First-principles data

SCAN predicts that 1T-NbTe2 (No. 164) (-3% (0001) biaxial strain) has a density of states within about 0.2 eV of the Fermi energy of 0.659 states/eV per atom and an average vF of 4.846 10⁵ m/s.

LDA gives tetragonal Al3 Mo1 (No. 123) a density of states within about 0.2 eV of the Fermi energy of 0.567 states/eV per atom and an average vF of 5.447 10⁵ m/s.

PBE gives tetragonal Ge2 Hf1 Nb1 O8 (No. 119) a ρ of 6.347 g/cc, an average nearest-neighbor distance ⟨dNN⟩ of 1.840 angstrom, a cell length a of 6.727 angstrom, a cell parameter along the c axis of 6.297 angstrom and an average distance from the Nb site to its 8 nearest neighbors of 2.182 angstrom.

PBE gives trigonal Ca2 H1 P1 (No. 156) (fixed Sr2PH cell) a calculated band gap of 2.05 eV.

PET-OMat-S+D3(BJ) (machine-learned potential) predicts that InGaSb2 (Pmc21) has an atomic volume of 31.8 Å3/atom.

PBE gives monoclinic Hf1 O4 Ti1 (No. 11) a formation energy per atom of -3.23 eV per atom. In experiments on Hf1 O4 Ti1 (orthorhombic alpha-PbO2 type, disordered, Pbcn), the formation enthalpy is -2034 kJ/mol (powder, 298 K, oxide-melt solution calorimetry with tabulated oxide enthalpies).

PBEsol gives tetragonal Ba2 O6 Ta1 Ti1 (No. 123) a density of states within about 0.2 eV of the Fermi energy of 0.214 states/eV per atom.

LDA predicts that trigonal Al2 As1 P1 (No. 156) has a me* of 0.38 m_0.

rev-vdW-DF2 predicts that Sn2CGe (P3m1) has a density of states within about 0.2 eV of the Fermi energy of 0.125 states/eV per atom.

SCAN gives MgHfNb2 (Pmm2) (at 8 GPa) a density of states within about 0.2 eV of the Fermi energy of 1.002 states/eV per atom.

optB88-vdW+U gives rhombohedral Hf2 Mg1 O6 Zn1 (No. 146) (remark: doubtful) a directionally averaged hole effective mass (harmonic mean) of 1.899 m_0.

PET-OMat-S (machine-learned potential) gives monoclinic Al4 As1 Ga4 N7 (No. 6) (at 3 gigapascals) an atomic volume of 12.2 Å3/atom.

PBEsol gives orthorhombic Mo1 Ti1 (No. 65) a density of states within about 0.2 eV of the Fermi energy of 1.214 states/eV per atom and an average vF of 4.396 10⁵ m/s.

PBE predicts that tetragonal Ge1 Si1 W1 (No. 107) (biaxially strained by +1.5% in the (001) plane, cell otherwise fixed) has a density of states within about 0.2 eV of the Fermi energy of 0.174 states/eV per atom, an average vF of 4.556 10⁵ m/s, a total energy per atom referenced to zero strain of 9.421 meV atom⁻¹ and a mean in-plane stress (negative in compression) of 6.638 GPa.

PBEsol gives rhombohedral C5 Hf1 W1 Zr3 (No. 160) (+1.5% strain applied along the [11-20] axis) a calculated band gap of 0.00 eV.

rev-vdW-DF2 predicts that Ge2SbAlTe5 (P3m1) (P3m1 order with 40% unlike pairs) has an atomic volume of 28.8 Å3/atom.

PET-MAD-S 1.6 (machine-learned potential) gives TiAl3-type TaGa3 an atomic volume of 15.5 Å3/atom. Measurements on it find a volume of 16.05 Å³/atom (diffraction).

PBEsol gives Sc3InAl2N6 (Cm) (-1.5% biaxial strain in the (001) plane) a cell length a of 15.71 angstrom, a b-axis length of 3.054 angstrom, a cell parameter along the c axis of 5.411 angstrom, a ρ of 5.252 g/cc, an average nearest-neighbor distance ⟨dNN⟩ of 2.120 angstrom and a shortest In–neighbor distance in the first coordination shell of 2.194 angstrom.

AM05 predicts that NiZnGa2 (P-3m1) (at 6 GPa) has an electronic DOS g(EF) of 0.462 states/eV per atom and an average vF of 8.477 10⁵ m/s.

PW91 gives orthorhombic Fe1 Ni1 Pd1 Pt1 (No. 47) (+2% strain applied along the [001] axis) a net magnetic moment μ of 1.17 μB per atom.

PBEsol gives monoclinic Ge7 Ni6 Pd2 Si1 (No. 6) (-1% (001) biaxial strain) a density of states within about 0.4 eV of the Fermi energy of 0.308 states/eV per atom, a total energy per atom referenced to zero strain of 2.286 meV atom⁻¹ and a mean in-plane stress (negative in compression) of -2.419 GPa.

PBEsol gives MgHgSbBr (R3m) an atomic volume of 34.6 Å3/atom.

PBEsol predicts that orthorhombic Ag1 Ga1 O1 S1 (No. 25) (biaxially strained by -3.6% in the (010) plane, cell otherwise fixed) has a density of states within about 0.2 eV of the Fermi energy of 0.113 states/eV per atom, a total energy per atom referenced to zero strain of 33.24 meV atom⁻¹ and a mean in-plane stress (negative in compression) of -9.207 GPa.

PBE gives wurtzite AlSb (remark: without LO-TO splitting) a highest phonon wavenumber at q = 0 (without LO–TO splitting) of 311 1/cm. As measured, AlSb (F-43m) has a highest zone-centre phonon of 319 cm⁻¹ (infrared reststrahlen reflectivity).